Calculated properties

Within DFT-PBE, monoclinic CuZn$_{4}$ [C2/m, No. 12] (+1% uniaxial strain parallel to [100]) is found to have a cell volume per atom of 14.1 Å³ per atom.

Within DFT-PBEsol, WMoCSi [P3m1] is found to have a density of states N(E) averaged over approximately E$_{F}$ ± 0.2 eV of 0.344 states/eV per atom, a mean Fermi speed of 4.461 10⁵ m/s, a free-carrier plasma energy averaged over all directions of 3.979 eV, a basal-plane Drude plasma energy ħω_p of 3.532 eV, a free-carrier plasma energy in the c direction of 4.749 eV and a mean ρ$_{0}$ × λ over crystal directions of 15.49 10⁻¹⁶ Ω m².

Within DFT-PBEsol, cubic CaO$_{6}$PbSnZr [F$\bar{4}$3m, No. 216] is found to have a ΔE$_{f}$ of -2.33 eV/atom.

La2TiFeO6 [R-3] (+1% biaxial strain in the (0001) plane) was studied in SevenNet-l3i5 (machine-learned potential), where its total energy per atom referenced to zero strain equals 1.956 meV/atom and its ⟨σ$_{∥}$⟩ (tension positive) equals 2.472 GPa.

trigonal HfN$_{3}$V$_{2}$ [P$\bar{3}$m1, No. 164] (constrained to the HfZr$_{2}$N$_{3}$ lattice) was studied in DFT (r2SCAN), where its total magnetic moment per atom equals 0.20 μB per atom.

Within PBE+D3(BJ), trigonal HfSe$_{2}$Te$_{2}$Ti [P3m1, No. 156] (-1% (0001) biaxial strain) is found to have a density of states N(E) averaged over approximately E$_{F}$ ± 0.2 eV of 0.358 states/eV per atom, a total energy per atom referenced to zero strain of 1.973 meV/atom and a ⟨σ$_{∥}$⟩ (tension positive) of -1.123 GPa.

α-Al$_{2}$S$_{4}$Zn was studied in DFT-PBE (remark: without LO-TO splitting), where its ω$_{max}$(Γ) equals 427 cm^-1.

In experiments on InNTi3 (Pm-3m), a = 4.19 Å (powder) and the density is 6.15 g/cm³ (cubic, X-ray density). inverse perovskite InNTi$_{3}$ was studied in DFT-PBEsol, where its lattice parameter a equals 4.151 Å, its density equals 6.327 g/cm3, its ⟨d$_{NN}$⟩ equals 2.247 Å, its shortest N–neighbor distance in the first coordination shell equals 2.075 Å and its longest N–X distance (X = first-shell neighbor) equals 2.075 Å.

Within HSE03, a sheet of PbO is found to have an ionization potential (IP) of 5.07 eV.

Within DFT-PBEsol, NaLiBi2O6 [R3] is found to have an electron effective mass m* of 0.35 m₀.

Within DFT (LDA), trigonal BLiS$_{2}$ [P3m1, No. 156] (+2% uniaxial strain parallel to [0001]) is found to have a cell volume per atom of 14.6 Å³ per atom.

Within HSEsol, a 2D form of SSeW (remark: doubtful) is found to have an ionization potential (IP) of 5.54 eV.